Computed values

Task: estimate the r2SCAN result for hexagonal Sr3CoN3 (space group P6_3/m, no. 176) (at 600 K).
Answer: lattice heat conductivity 2.7 W/mK, isotopically pure κph 2.7 W/mK, lattice contribution to the thermal conductivity with 100 nm grains 1.9 W/mK, lattice contribution to the thermal diffusivity 1.3 mm²/s, constant-volume volumetric heat capacity ρc_v 2.10 MJ/(m³ K) and anharmonic phonon linewidth as a percentage of phonon frequency (weighted by heat capacity) 4.4

Task: estimate the r2SCAN result for monoclinic LiSmO2 (space group P2_1/c, no. 14) (at 300 K).
Answer: lattice heat conductivity 2.6 W/mK, isotopically pure κph 2.6 W/mK, lattice contribution to the thermal conductivity with 100 nm grains 2.1 W/mK, lattice contribution to the thermal diffusivity 0.94 mm²/s, constant-volume volumetric heat capacity ρc_v 2.78 MJ/(m³ K) and anharmonic phonon linewidth as a percentage of phonon frequency (weighted by heat capacity) 7.7

Task: estimate the r2SCAN result for rhombohedral SnNb2O6 (space group R3m, no. 160) (at 300 K).
Answer: lattice heat conductivity 1.1 W/mK, isotopically pure κph 1.1 W/mK, lattice contribution to the thermal conductivity with 100 nm grains 1.1 W/mK, lattice contribution to the thermal diffusivity 0.48 mm²/s, constant-volume volumetric heat capacity ρc_v 2.33 MJ/(m³ K) and anharmonic phonon linewidth as a percentage of phonon frequency (weighted by heat capacity) 7.0

Q: What does r2SCAN give for AgIrTeO6 (space group P-31c) (at 300 K)?
A: The a-axis lattice thermal conductivity is 8.3 W/mK, the κL along b is 8.3 W/mK and the κph ∥ c is 1.6 W/mK.

Task: estimate the r²SCAN+U result for rhombohedral CaCoF6 (space group R-3, no. 148) (at 300 K).
Answer: a-axis lattice thermal conductivity 1.5 W/mK, κL along b 1.5 W/mK and κph ∥ c 2.2 W/mK

Q: What does r²SCAN+rVV10 give for CrGeTe3 (space group R-3) (at 300 K)?
A: The lattice heat conductivity is 8.5 W/mK, the isotopically pure κph is 8.8 W/mK, the lattice contribution to the thermal conductivity with 100 nm grains is 4.2 W/mK, the lattice contribution to the thermal diffusivity is 6.1 mm²/s, the constant-volume volumetric heat capacity ρc_v is 1.39 MJ/(m³ K) and the anharmonic phonon linewidth as a percentage of phonon frequency (weighted by heat capacity) is 0.90.
Experiment gives it a thermal conductivity of 1.4 W/(m K) (polycrystal, 95% dense, 295 K, laser flash).

Task: estimate the r²SCAN+rVV10 result for orthorhombic BaY2Se4 (space group Pnma, no. 62) (at 300 K).
Answer: lattice heat conductivity 2.6 W/mK, isotopically pure κph 2.7 W/mK, lattice contribution to the thermal conductivity with 100 nm grains 2.0 W/mK, lattice contribution to the thermal diffusivity 1.9 mm²/s, constant-volume volumetric heat capacity ρc_v 1.39 MJ/(m³ K) and anharmonic phonon linewidth as a percentage of phonon frequency (weighted by heat capacity) 1.1

Q: What does r²SCAN+U give for rhombohedral InCr(BO3)2 (space group R-3, no. 148) (at 300 K)?
A: The lattice heat conductivity is 21 W/mK, the isotopically pure κph is 21 W/mK, the lattice contribution to the thermal conductivity with 100 nm grains is 10 W/mK, the lattice contribution to the thermal diffusivity is 8.0 mm²/s, the constant-volume volumetric heat capacity ρc_v is 2.66 MJ/(m³ K) and the anharmonic phonon linewidth as a percentage of phonon frequency (weighted by heat capacity) is 0.72.